## Li7Ag2N3 (space group R-3m)
PBE results
volume: 11.8 Å³ per atom

## B2 LiMg (space group Pm-3m, #221)
AM05 results
remark: without LO-TO splitting
top optical phonon: 355 cm⁻¹

## La2FeCoO6 (space group C2/m)
PBEsol results
energy of formation: -2.45 eV per atom

## W₂TeO₉ (space group Cmmm, #65), strained +1.5% in shear between [100] and [001]
WC results
calculated band gap: 0.32 eV

## TiGe (space group R-3m, #166)
PET-MAD-S 1.6 (machine-learned potential) results
volume: 16.4 Å³ per atom

## ordered Ga₀.₅Al₁.₅O₃ (space group Cm, #8), uniaxial strain ∥ [100]: +2%
WC results
calculated smallest direct gap: 3.595 eV
experiment: Ga0.5Al1.5O3 (alloy, R-3c): band gap 7.88 eV (film, XPS energy-loss onset)

## NbVN₂ (space group P4/mmm, #123)
PBEsol results
remark: doubtful
net moment: 0.14 μB per atom

## Heusler Ni₂MnSb
PBEsol results
remark: without LO-TO splitting
top optical phonon: 205 cm⁻¹

## ordered Ba₀.₅Sr₀.₅HfO₃ (space group Fm-3m, #225)
PBE results
mean electron mass: 0.47 electron masses

## Ca₂Pb (dicalcium plumbide) (space group Fm-3m, #225)
PW91 results
calculated smallest direct gap: 0.742 eV
experiment: Ca2Pb (Pnma): band gap 0.46 eV (temperature dependence of resistivity)

## GeBi₂I₂ (space group R-3m, #166), +2.4% biaxial (0001) strain at constant perpendicular cell length
PBE+D3(BJ) results
energy relative to the unstrained cell: 8.493 meV/atom
mean in-plane stress, positive in tension: 1.678 GPa

## NaAgClBr (space group R3m, #160), +1% (0001) biaxial strain
PBE results
energy relative to the unstrained cell: 0.489 meV/atom
mean in-plane stress, positive in tension: 0.384 GPa

## ordered GaSe₀.₅S₀.₅ (space group Pmn2₁, #31)
PBEsol results
static permittivity: 12.1

## ordered GaP₀.₅Sb₀.₅ (space group P-4m2, #115)
PBEsol results
density: 5.044 g/cm³
mean distance to the nearest neighbour: 2.458 Å
lattice constant a: 4.080 Å
lattice constant c: 5.780 Å
mean distance from the Ga site to its 4 nearest neighbours: 2.503 Å

## rutile-type silicon(IV) oxide
PET-OMat-S (machine-learned potential) results
volume: 8.0 Å³ per atom
experiment: volume 7.77 Å³/atom (300 K, diffraction)

## MgPbO2 (space group P4/nmm), +1.6% uniaxial strain along [001], other dimensions held
LAK results
calculated band gap: 2.20 eV

## Mo₃Ru₆Co (space group P3m1, #156)
PET-OMat-S (machine-learned potential) results
lowest optical phonon at the zone centre (negative if imaginary): 20.78 cm⁻¹

## cubic perovskite caesium lead triiodide
PBE results
remark: doubtful: it includes the strain energy of another functional's geometry
energy of formation: -1.14 eV per atom
experiment: CsPbI3 (Pnma): formation enthalpy -538.9 kJ/mol (solution calorimetry in DMSO)

## Na₃PSe₃ (space group P2₁3, #198)
PBE results
energy of formation: -0.79 eV per atom

## AlN (space group F-43m)
AM05 results
remark: without LO-TO splitting
top optical phonon: 661 cm⁻¹
experiment: AlN (F-43m): highest zone-centre phonon 646 cm⁻¹ (film, infrared spectroscopic ellipsometry)

## Sn₃Zn₃As₄ (space group P-42m, #111), at 2 GPa
r2SCAN results
remark: doubtful
density of states within about 0.2 eV of the Fermi level: 0.233 states/eV per atom

## 1T-RhTe2 (space group P-3m1)
vdW-DF results
remark: doubtful: it relaxed to a cell whose proportions differ from the given one's by over 8%; without LO-TO splitting
top optical phonon: 167 cm⁻¹

## CoSe (cobalt monoselenide) (space group P6₃/mmc, #194), at 6 GPa
PBE results
density of states within about 0.2 eV of the Fermi level: 0.938 states/eV per atom
mean Fermi velocity: 3.476 10⁵ m/s

## ZnSb₂TiS₆ (space group R3, #146)
PBE results
hole mass (harmonic mean over directions): 0.619 m_e

## Nd₂FeO₄ (space group I4/mmm, #139)
SevenNet-0 (machine-learned potential) results
elastic constant C44: 30.95 GPa
Poisson's ratio (Hill average): 0.335
longitudinal speed of sound in a polycrystal: 5.578 km/s
transverse speed of sound in a polycrystal: 2.780 km/s
elastic Debye temperature: 381.6 K

## YGaAl2N4 (space group C2/m), on the lattice of YScAl2N4
PBEsol results
remark: doubtful
hole mass (harmonic mean over directions): 0.388 m_e

## AuNiSb₂ (space group P-3m1, #164)
PBE results
lattice constant a: 4.209 Å
lattice constant c: 5.448 Å
density: 9.917 g/cm³
mean distance to the nearest neighbour: 2.687 Å

## Li2PbGeS4 (space group I-4)
r2SCAN results
remark: doubtful: it includes the strain energy of another functional's geometry
energy of formation: -0.87 eV per atom

## ordered Sn₀.₅Ge₀.₂₅Si₀.₂₅O₂ (space group I-4, #82), +0.8% (110) biaxial strain
HSE06@PBE results
calculated smallest direct gap: 3.306 eV

## ordered Sn₀.₅Si₀.₂₅Ge₀.₂₅Te₂ (space group Pmmm, #47)
r2SCAN results
density of states within about 0.4 eV of the Fermi level: 0.700 states/eV per atom

## PbZrO₃ (lead(II) zirconate) (space group Amm2, #38), +1.6% (010) biaxial strain
GLLB-SC results
calculated smallest direct gap: 5.064 eV

## LiNiSn₂O₆ (space group C2/c, #15)
r2SCAN results
largest spin moment on one atom: 1.060 μB